DFT results

Compound, Symmetry, Case, measured, Functional, Remark, Result
molybdic oxide, "P-1, triclinic", "wavelength: 355, thickness: 2000, diameter: 50, bias: 3, gap: HSE06, bands: semilocal", -, AMSET (on r2SCAN's bands), -, photodiode electron mobility μ_n 44.4 cm2/V·s; hole mobility in the photodiode 7.3 cm2/V·s
Sr2Sn, "Pnma, orthorhombic", "temperature: 600, bands: hse06, carriers: electrons, doping: 19", -, r2SCAN's bands fitted to HSE06's (with spin-orbit coupling), -, HSE06+SOC band gap of the bands used 0.57 eV
RbSbS2, "C2/c, monoclinic", -, RbSbS2 (P1): volume = 29.52 Å³/atom (diffraction), r2SCAN+rVV10, -, mean atomic volume 31.6 Å³ per atom
Na3LiBe2F8, C2/c, -, -, DFT-PBEsol, -, ρ 2.64 g/cc
CaPt3O6(021) surface, "Immm, orthorhombic", -, -, DFT-r2SCAN, -, surface energy per unit area 1.11 J m-2
Mg2HfZr3N6, "C2/m, monoclinic", "wavelength: 555, thickness: 200", -, "PBEsol, for the best-conducting or the mean polarisation", -, first plasmon energy E_p (best-conducting or mean polarisation) 1.77 eV
Cu2MoO4, "P2/c, monoclinic", temperature: 300, -, Boltzmann equation in r2SCAN+U, -, "directionally averaged κ_L at 300 K (BTE, r2SCAN+U) 3.39 W/(m K); smallest principal value of the lattice thermal conductivity tensor at 300 K from the Boltzmann transport equation with r²SCAN+U 0.93 W/(m K); lattice thermal conductivity anisotropy κ_max/κ_min at 300 K (r2SCAN+U, BTE) 7.39; average frequency-normalised phonon broadening at 300 K from r2SCAN+U Boltzmann transport calculations 4.32 %; off-diagonal share of the phonon thermal conductivity at 300 K in an r2SCAN+U BTE calculation 9.86 %"
Sr6Ni5O15, "R32, rhombohedral", temperature: 300, -, r2SCAN+U, without scattering by spins, "maximum directional κ_L at 300 K from the r2SCAN+U phonon Boltzmann transport equation 3.09 W/(m K); orientation-averaged κ_ph at 300 K with all elements monoisotopic (Boltzmann transport, r2SCAN with a Hubbard U correction) 2.40 W/(m K); r2SCAN+U phonon thermal conductivity in the a direction at 300 K from Boltzmann transport theory 2.05 W/(m K); lattice thermal conductivity along the b axis at 300 K (BTE, r2SCAN+U) 2.05 W/(m K); lattice thermal conductivity along the c axis at 300 K (BTE, r2SCAN+U) 3.09 W/(m K)"